DFT results

W3MoSe4Te4 in No. 25, uniaxial ε_[001] = -3%, ε⊥ = 0; DFT-HSE06; theoretical E_gap 1.1 eV
copper in No. 139; DFT-r2SCAN (remark: doubtful: the cell is unstable against strain in DFT); C11 152.7 GPa; C12 171.1 GPa; C13 160.3 GPa; C33 170.3 GPa; C44 105.7 GPa
AlGa3P4 in No. 215, ε_biax = -1.2% in the (001) plane; GW (G0W0 from PBEsol); theoretical E_gap 1.9 eV
Li2HgI4 in I-4; revPBE+D3(BJ); C13 14.90 GPa; C33 21.86 GPa; C44 7.54 GPa; Poisson's ratio νH in the Hill approximation 0.356; speed of sound (longitudinal, polycrystalline) 2.242 km s⁻¹; S-wave velocity of the polycrystalline material 1.059 km s⁻¹
Ca3AsSb in No. 25, ε_biax = +2% in the (001) plane; DFT-PBE (remark: doubtful); relative permittivity εr (electronic contribution, averaged over directions) 6.698; polarization-averaged long-wavelength refractive index 2.588
Ga2AlN3 in No. 156, ε_biax = +2% in the (11-20) plane; DFT-PBEsol; unit-cell edge length a 3.197 Å; unit-cell parameter c 15.68 Å; crystal density 5.069 g/cc; mean NN distance 1.935 Å; smallest first-neighbour distance of gallium 1.946 Å; maximum first-shell bond length around gallium 1.988 Å
Ga2Ir in No. 123; DFT (LDA); E_form -0.2 eV/atom
Ta2NbN3 in No. 44, uniaxial ε_[010] = -2.25%, ε⊥ = 0; DFT-PBEsol; density of electronic states g(E) within roughly 0.4 eV on either side of the Fermi level 0.094 states/eV per atom; E_strained − E_unstrained 15.17 meV/atom; uniaxial stress (tension positive) -20.34 GPa
In2PSb in No. 123; DFT (LDA); bulk modulus K 71 GPa
Sr2AsH in P4/mmm; DFT-r2SCAN (remark: doubtful); density of electronic states g(E) within roughly 0.2 eV on either side of the Fermi level 0.024 states/eV per atom
SrCd2As2 in No. 164, ε_biax = +1.2% in the (0001) plane; HSE06@PBE; theoretical min. direct gap 0.827 eV
β-gallium(II) sulfide in No. 194, ε_biax = -2.25% in the (0001) plane; HSE06@PBE; theoretical min. direct gap 3.148 eV; vs observed: unstrained GaS (hexagonal layered, P63/mmc): smallest direct gap = 3.1 eV
Na2V2CrO7 in P-421m; DFT-r2SCAN; maximum site-projected spin moment 3.490 μ_B
TiSiO4 in P-3m1; DFT-PBEsol (remark: doubtful: it includes the strain energy of another functional's geometry); E_form -2.8 eV/atom
NaInTe2 in No. 140, pressure: 1 GPa; DFT-PBEsol; direction-averaged hole mass mh (harmonic mean) 0.437 m0
AgCrSe2 in R3m, -1.5% biaxial strain in the (11-20) plane; DFT-PBE; magnetization M 0.8 μ_B/atom; vs observed: unstrained AgCrSe2 (hexagonal delafossite-type, polar R3m): saturation moment per atom = 0.7 μB (single crystal, in a saturating field, pulsed-field magnetization)
WMo6 in Fmmm, -2% biaxial strain in the (010) plane; DFT-PBEsol; unit-cell edge length a 3.070 Å; cell parameter along the b axis 4.512 Å; unit-cell parameter c 30.44 Å; crystal density 11.97 g/cc; mean NN distance 2.658 Å; smallest first-neighbour distance of tungsten 2.672 Å
CsPb4As3 in No. 123; PET-OMat-S (machine-learned potential); E_form -0.1 eV/atom
Cd2GeZnO4 in Amm2, at 6 GPa; PBE+D3(BJ); volume per atom 12 Å³ per atom
Ga4AlAsPSb3 in No. 1, P1-ordered, unlike-pair fraction 60%; PET-MAD-S 1.6+D3(BJ) (machine-learned potential); E_rel (reference: P1 ordering, 80% unlike pairs) 1.151 meV/atom
TaMo7 in No. 12, pressure: 8 GPa; DFT (LDA); density of electronic states g(E) within roughly 0.2 eV on either side of the Fermi level 0.548 states/eV per atom
NbN in Fm-3m; revPBE; Poisson's ratio νH in the Hill approximation 0.311; speed of sound (longitudinal, polycrystalline) 7.603 km s⁻¹; S-wave velocity of the polycrystalline material 3.983 km s⁻¹; Debye characteristic temperature from elastic data 597.9 K; vs observed: Poisson's ratio = 0.26 (sound velocity), Debye temperature = 363 K (calorimetric, heat capacity); NbN (hexagonal epsilon-NbN, P63/mmc): longitudinal speed of sound = 8.77 km/s (ceramic, 300 K, ultrasonic interferometry), transverse speed of sound = 4.91 km/s (ceramic, 300 K, ultrasonic interferometry)
SrPbTi2O6 in No. 25; SevenNet-l3i5 (machine-learned potential); lowest q = 0 optical phonon frequency ν_opt (minus sign if imaginary) 66.90 1/cm
tetragonal lead titanate, ε_biax = -3.6% in the (110) plane; vdW-DF-cx; direction-averaged hole mass mh (harmonic mean) 0.512 m0
PbTiO2S in P4/mmm; DFT-HSE06; theoretical min. direct gap 0.933 eV
niobium phosphide in No. 62; WC; density of electronic states g(E) within roughly 0.2 eV on either side of the Fermi level 0.386 states/eV per atom
CaBaHfZrO6 in No. 6, uniaxial strain ε = +1% along [100]; DFT-r2SCAN; E_strained − E_unstrained 0.694 meV/atom; uniaxial stress (tension positive) 1.809 GPa
Ca3Ga8 in No. 71, ε_biax = +2% in the (001) plane; PET-OMat-S (machine-learned potential); volume per atom 23 Å³ per atom
LaAlSc2O6 in No. 156; DFT-PBEsol; average electron effective mass 1.88 m0
MgMnTe2 in No. 115; DFT-PBE; volume per atom 33 Å³ per atom
Ge3Si3P4As2, 2D form; DFT-PBEsol (remark: doubtful); valence band maximum below the vacuum level 5.5 eV
HfNbTi2Si4 in No. 47; DFT-PBEsol; density of electronic states g(E) within roughly 0.2 eV on either side of the Fermi level 0.568 states/eV per atom